BaNiTe2O8 in R-3 by LAK → volume 15.0 Å³/atom
ordered LuTe$_{0.5}$S$_{0.5}$ in R3m by PET-OMat-S (machine-learned potential) → shear modulus (Hill average) 44.42 GPa, Young's modulus (Hill average) 112.9 GPa, energy relative to the R-3m structure -23.73 meV/atom, Poisson's ratio (Hill average) 0.271, longitudinal speed of sound in a polycrystal 3.943 km/s, transverse speed of sound in a polycrystal 2.211 km/s
Ni$_{2}$Si$_{2}$Zr in I4/mmm, -2% (100) biaxial strain by DFT (r2SCAN) → lattice constant c 9.449 Å, density 6.632 g/cm³, mean distance to the nearest neighbour 2.356 Å, shortest distance from Si to its first shell of neighbours 2.223 Å, longest distance from Si to its first shell of neighbours 2.294 Å, strain normal to the (100) plane 1.793 %; vs measured: unstrained Ni2Si2Zr (I4/mmm): a = 3.75, c = 9.68 Å (diffraction)
AlCo$_{6}$ in R$\bar{3}$, at a pressure of 3 GPa by PBEsol+DMFT → largest lasting moment of a d shell in the paramagnet 1.028 μB, largest instantaneous moment of a d shell 1.654 μB, mass enhancement of the quasiparticles 3.272
γ-Ni$_{2}$O$_{4}$Si, uniaxial [111] strain of -0.5% by DFT-PBEsol → volume 9.2 Å³/atom; vs measured: unstrained Ni2O4Si (Fd-3m): volume = 9.30 Å³/atom (293 K, diffraction)
Ag$_{5}$Mo$_{2}$Rh in Amm2 by DFT-PBEsol → computed band gap 0.00 eV
CuS$_{2}$Sc in I$\bar{4}$2d by vdW-DF → volume 22.5 Å³/atom; vs measured: CuS2Sc (P3m1): volume = 18.40 Å³/atom (diffraction)
C$_{16}$H$_{22}$Br$_{6}$F$_{2}$P$_{2}$Sn in P$\bar{1}$ by rVV10 → mean electron mass 1.45 m_e
Mg3HfRh8 in P3m1 by vdW-DF → density of states within about 0.4 eV of the Fermi level 0.725 states/eV per atom
ordered Sr$_{0.25}$Ca$_{0.75}$O$_{3}$ in C2 by hybrid DFT (HSE06) → computed band gap 4.51 eV
LiNbO3-type LiO$_{3}$Ta, uniaxial [1$\bar{1}$00] strain of +2% by hybrid DFT (HSE06) → mean transverse strain -0.367 %
MoO$_{4}$Zn in I4$_{1}$/a by vdW-DF2 (remark: doubtful: it includes the strain energy of another functional's geometry) → energy of formation -2.12 eV/atom; vs measured: MoO4Zn (P-1): formation enthalpy = -1139.7 kJ/mol
S$_{4}$TiW in P$\bar{6}$m2 by r2SCAN+D3(BJ) → energy of formation -1.18 eV/atom
Pt2RuAl4 in R3m by MACE-MPA-0 (machine-learned potential) → volume 15.3 Å³/atom
MgPb$_{5}$Se$_{6}$ in C2/m by PET-OMat-S (machine-learned potential) → shear modulus (Hill average) 23.49 GPa, Young's modulus (Hill average) 60.31 GPa, Poisson's ratio (Hill average) 0.284, longitudinal speed of sound in a polycrystal 3.237 km/s, transverse speed of sound in a polycrystal 1.778 km/s, elastic Debye temperature 193.0 K
Ge$_{3}$Nb$_{2}$Zr$_{2}$ in C2/m by DFT (r2SCAN) → computed band gap 0.00 eV
CoGa$_{5}$Lu in P4/mmm, uniaxial [110] strain of +1.6% by DFT (r2SCAN) → density of states within about 0.2 eV of the Fermi level 0.260 states/eV per atom, energy relative to the unstrained cell 1.796 meV/atom, uniaxial stress, positive in tension 2.147 GPa
AsMoP in Pca2$_{1}$ by hybrid DFT (HSE06) → computed band gap 0.00 eV
LuTaSe4 in P2/c, at 0.5 GPa by HSE12s → computed smallest direct gap 1.204 eV
Ni$_{4}$Pt$_{4}$Ta in I4/mmm by DFT-PBEsol → energy of formation -0.28 eV/atom
Heusler Co$_{2}$FeGa by DFT (LDA) → net moment 1.22 μB/atom; vs measured: saturation moment per atom = 1.292 μB
Pd$_{7}$Sn$_{3}$ in C2/m, +3% biaxial strain in (001), no Poisson relaxation by hybrid DFT (HSE06) → density of states within about 0.2 eV of the Fermi level 0.348 states/eV per atom, energy relative to the unstrained cell 27.81 meV/atom, mean in-plane stress, positive in tension 8.166 GPa
MgTiCdGa in Pmmm, -1.5% biaxial strain in the (010) plane, other dimensions held by LDA+SOC → density of states within about 0.2 eV of the Fermi level 0.477 states/eV per atom, mean Fermi velocity 4.215 10⁵ m/s
Se$_{5}$SnZn$_{4}$ in I4/mmm by GAM → density of states within about 0.2 eV of the Fermi level 0.189 states/eV per atom
BCo$_{2}$ in I4/mcm by DFT-PBEsol → energy of formation -0.31 eV/atom
Sc$_{2}$SeTe$_{2}$ in R3m, -1.2% (0001) biaxial strain by hybrid DFT (HSE06) → computed band gap 0.88 eV
AgTi in Pm$\bar{3}$m by hybrid DFT (HSE06) → net moment 0.64 μB/atom
Al$_{5}$CoTa in P4/mmm by DFT-PBEsol → volume 15.1 Å³/atom
BaCdCu$_{2}$P$_{2}$ in P$\bar{3}$m1 by DFT (r2SCAN) → density of states within about 0.2 eV of the Fermi level 0.117 states/eV per atom
ordered FeCu$_{2}$In$_{0.5}$Ga$_{0.5}$ in P4/mmm, in the unit cell of Fe$_{2}$Rh$_{4}$InGa by DFT (r2SCAN) → density of states within about 0.2 eV of the Fermi level 0.667 states/eV per atom, spin polarisation near the Fermi level -62.60 %, largest spin moment on one atom 3.045 μB
ordered AlP$_{0.2}$As$_{0.4}$Sb$_{0.4}$ in I$\bar{4}$m2, in the unit cell of Ga$_{5}$PAs$_{2}$Sb$_{2}$ by DFT-PBEsol → bulk modulus 71 GPa
B$_{2}$O$_{6}$PtSr in R$\bar{3}$, -3.6% (0001) biaxial strain by DFT-PBEsol → volume 11.2 Å³/atom